Within SevenNet-0 (machine-learned potential), BaSrIrO4 in I4mm, No. 107 is found to have a volume per atom of 15.1 A^3/atom.
Within DFT-PBE, Ni2AuAg in C2/m, No. 12 (no spin) is found to have a cell parameter a of 8.833 angstrom, a lattice parameter b of 2.767 angstrom, a unit-cell parameter c of 4.817 angstrom, a density ρ of 12.10 g/cc and a mean distance to the closest neighbouring atom of 2.686 angstrom.
Within DFT-PBEsol, Cu2CdSnO4 in P-3m1, No. 164 is found to have a volume per atom of 14.4 A^3/atom.
ReSSe in P3m1 was studied in r2SCAN+rVV10, where its calculated electronic band gap equals 0.00 eV. In experiments on ReSSe (alloy, P-1), the optical gap is 1.39 eV (exciton peak in optical absorption).
Within DFT-PBE, BaCaF2Cl2 in R-3m, No. 166 is found to have an E_form of -2.93 eV per atom.
half-Heusler TaRuSb was studied in LDA+SOC, where its volume per atom equals 18.8 A^3/atom.
Within revTPSS, TiAl in Cmmm (on the lattice of MoAl) is found to have a near-Fermi-level density of states (DOS, window half-width ≈ 0.2 eV) of 1.043 states/eV per atom.
HfIr3Rh3As4 in Amm2 (-1% biaxial strain in the (100) plane) was studied in DFT-PBE, where its near-Fermi-level density of states (DOS, window half-width ≈ 0.4 eV) equals 0.513 states/eV per atom, its E_strained − E_unstrained equals 2.056 meV per atom and its ⟨σ∥⟩ (tension positive) equals -2.050 GPa.
FeCo3 in Pm-3m, No. 221 was studied in DFT-PBEsol, where its volume per atom equals 10.6 A^3/atom.
MoSn4S10 in P-3m1 was studied in rVV10, where its cell parameter a equals 3.662 angstrom, its unit-cell parameter c equals 29.13 angstrom, its density ρ equals 4.377 g/cc and its mean distance to the closest neighbouring atom equals 2.585 angstrom.
HfTi3O8 in C2/m, No. 12 (-1.5% uniaxial strain along [010]) was studied in DFT-PBE, where its hole effective mass (harmonic mean over directions) equals 3.015 m₀.
Within DFT-r2SCAN, a two-dimensional crystal of CdMnCl4 (+1.2% biaxial strain in its plane) is found to have a largest local magnetic moment (spin contribution) of 4.528 Bohr magnetons.
Within DFT (LDA), Fe2Ag4GaSi in R-3m, No. 166 is found to have a near-Fermi-level density of states (DOS, window half-width ≈ 0.2 eV) of 1.218 states/eV per atom, a spin polarization P close to the Fermi level of -76.88 % and a largest local magnetic moment (spin contribution) of 3.018 Bohr magnetons.
Within GFN1-xTB (tight binding), SnSi5Ge6 in C2 (+3% uniaxial strain along [010], other dimensions held) (remark: doubtful) is found to have a me* of 0.26 m₀.
Within DFT-PBE, RhPtPb4 in I422, No. 97 is found to have a lowest ω_opt(Γ) (< 0 if imaginary) of 53.33 cm-1.
Within DFT (LDA), Nb2SSe2Te in P3m1 (P3m1 order with 19% unlike pairs) (remark: doubtful: it includes the strain energy of another functional's geometry) is found to have an E_form of -0.83 eV per atom.